When IrCuAl3 in P3m1, trigonal is calculated with PBE, the density of states within about 0.2 eV of the Fermi level is 0.202 states/eV per atom.

We ran WC on a sheet of 2H-WSSe (layer number N = 1) and found that its theoretical band gap is 1.72 eV. Experiment gives WSSe (P3m1) an optical gap of 1.9 eV (film, 1 layer, 0 K, photoluminescence).

We ran r2SCAN+D4 on a sheet of BiSbTe3 in P2/m (1 layer) (remark: doubtful) and found that its hole mass (harmonic mean over directions) is 0.264 m_e.

When Mo2S2SeTe in Pm is calculated with HSE06@PBE, the theoretical band gap is 1.01 eV.